We ran HSE06 on cubic CsK$_2$Sb and found that its theoretical direct gap E$_g$,dir is 1.593 eV. When CsK2Sb (Fm-3m) is measured, the band gap is 1.0 eV (cubic, AlCu2Mn type, p-type). When orthorhombic Zn$_2$Cd$_3$Se$_2$Te$_3$ (Imm2) (at 2 GPa) is calculated with PBEsol (remark: without LO-TO splitting), the highest optical phonon frequency at Γ is 204 cm^-1. When CdZn3S3Se (R3m) is calculated with LDA, the V/N is 20.8 A^3/atom. We ran PBEsol on rhombohedral FrBe$_2$BO$_3$F$_2$ (R32) and found that its theoretical E$_g$ is 5.60 eV. We ran PET-OMat-S (machine-learned potential) on HfTiAl6 (P-6m2) and found that its incompressibility is 100 GPa. When tetragonal Ag$_2$ScBO$_4$ (I$\bar{4}$) (shear strain of +2.4% between the [100] and [001] directions) is calculated with PBEsol (remark: without LO-TO splitting), the highest optical phonon frequency at Γ is 847 cm^-1. When orthorhombic TiNb$_3$ (Immm) is calculated with LDA, the theoretical E$_g$ is 0.00 eV. We ran HSE06 on orthorhombic HfSnO$_4$ (Pmn2$_1$) and found that its theoretical E$_g$ is 2.79 eV. When cubic perovskite CaFeO$_3$ is calculated with optB88-vdW, the V/N is 10.6 A^3/atom. We ran PBEsol on orthorhombic Rb$_2$PdF$_2$I$_2$ (Pmm2) and found that its electron band mass is 0.82 mₑ. We ran PET-OMat-S (machine-learned potential) on tetragonal Au$_2$CdI$_4$ (I$\bar{4}$2m) (remark: without LO-TO splitting) and found that its highest optical phonon frequency at Γ is 131 cm^-1. We ran PBEsol on tetragonal CoRh$_2$Ir (I$\bar{4}$m2) and found that its elastic stiffness constant C$_{12}$ is 206.6 GPa, its elastic stiffness constant C$_{13}$ is 206.0 GPa, its elastic stiffness constant C$_{33}$ is 460.5 GPa, its elastic stiffness constant C$_{44}$ is 211.3 GPa, its largest local magnetic moment (spin contribution) is 1.502 μ_B and its VRH Poisson's ratio is 0.257. We ran PBEsol on Zr2CoNi (P21/m) (+1% biaxial strain in the (001) plane, other dimensions held) and found that its N(E) within ~0.2 eV of E$_F$ is 0.858 states/eV per atom, its elastic strain energy is 3.356 meV/atom and its half-trace of the in-plane stress tensor (compression negative) is 3.299 GPa. When tetragonal MgZnTe$_2$ (P$\bar{4}$m2) (uniaxial strain ∥ [001]: +2.4%) is calculated with DD-r²SCANH, the theoretical E$_g$ is 2.81 eV. When tetragonal Ti$_3$Ir$_2$Pt (P4/mmm) (+1.2% equibiaxial strain in (001)) is calculated with mBEEF, the V/N is 14.9 A^3/atom. When triclinic Al$_3$GaSe$_8$ (P1) is calculated with rVV10, the theoretical E$_g$ is 0.60 eV. We ran LDA on monoclinic InAl$_2$GaO$_6$ (Cm) (remark: doubtful: it includes the strain energy of another functional's geometry) and found that its mixing enthalpy with respect to Cm InAl$_3$O$_6$ and Cm InGa$_3$O$_6$ is 15.77 meV/atom. We ran HSE06 on monoclinic Sc$_6$As$_2$PSe$_3$ (C2/m) (uniaxial strain ∥ [100]: +2.4%) and found that its theoretical E$_g$ is 0.00 eV. We ran r2SCAN on Ti4Nb7Mo (I4/mmm) and found that its V/N is 17.4 A^3/atom. When Zr3TiTa4Si4 (I4mm) is calculated with optB88-vdW (remark: doubtful: it includes the strain energy of another functional's geometry), the E$_f$ is -0.60 eV atom⁻¹. We ran PET-MAD-S 1.6+D3(BJ) (machine-learned potential) on rhombohedral MgHgZn$_2$S$_4$ (R3m) ((0001)-plane biaxial strain: +2.4%, cell clamped out of plane) (remark: without LO-TO splitting) and found that its highest optical phonon frequency at Γ is 369 cm^-1. We ran RPA@r²SCAN on cubic BaO (F$\bar{4}$3m) and found that its E$_f$ is -2.67 eV atom⁻¹. Measurements on BaO (Fm-3m) find a formation enthalpy of -553.5 kJ/mol, or -2.868 eV/atom. We ran PET-OMAD-S (machine-learned potential) on tetragonal MoNbCu$_3$Al$_3$ (P4mm) and found that its incompressibility is 144 GPa. We ran PBEsol on tetragonal Ni$_4$MgIn$_5$Sn$_2$ (P$\bar{4}$2m) and found that its V/N is 19.1 A^3/atom. We ran PBEsol on Cu3Au-type VPt$_3$ (uniaxial strain ∥ [111]: -1%) and found that its V/N is 14.4 A^3/atom. Experiment gives unstrained VPt3 (Pm-3m) a volume of 14.59 Å³/atom (diffraction). We ran r²SCAN+D4 on Sr2SeH2 (P-3m1) and found that its V/N is 22.4 A^3/atom. When zinc-blende CdS (F-43m) is calculated with r²SCAN+D4, the theoretical E$_g$ is 1.54 eV. In the lab, it shows a band gap of 2.5 eV. We ran rVV10 on monoclinic RuO$_4$ (C2/c) (at 1.5 GPa) (remark: without LO-TO splitting) and found that its highest optical phonon frequency at Γ is 936 cm^-1. We ran PBEsol on rhombohedral BaV$_2$As$_2$O$_{11}$ (R$\bar{3}$m) and found that its V/N is 14.0 A^3/atom. When orthorhombic Fe$_5$Co (Cmmm) is calculated with r2SCAN (remark: without LO-TO splitting), the highest optical phonon frequency at Γ is 314 cm^-1. We ran SevenNet-0 (machine-learned potential) on orthorhombic Mn$_3$Pb (Cmcm) and found that its Voigt–Reuss–Hill shear modulus is 37.30 GPa, its VRH-averaged elastic modulus E is 94.16 GPa, its VRH Poisson's ratio is 0.262, its polycrystalline longitudinal elastic wave velocity v$_l$ is 3.554 km/s, its polycrystalline transverse sound velocity is 2.018 km/s and its Debye temperature from elastic wave velocities is 260.5 K. When Ti3TaGe2 (P-3m1) is calculated with r²SCAN+SOC, the E$_f$ is -0.54 eV atom⁻¹.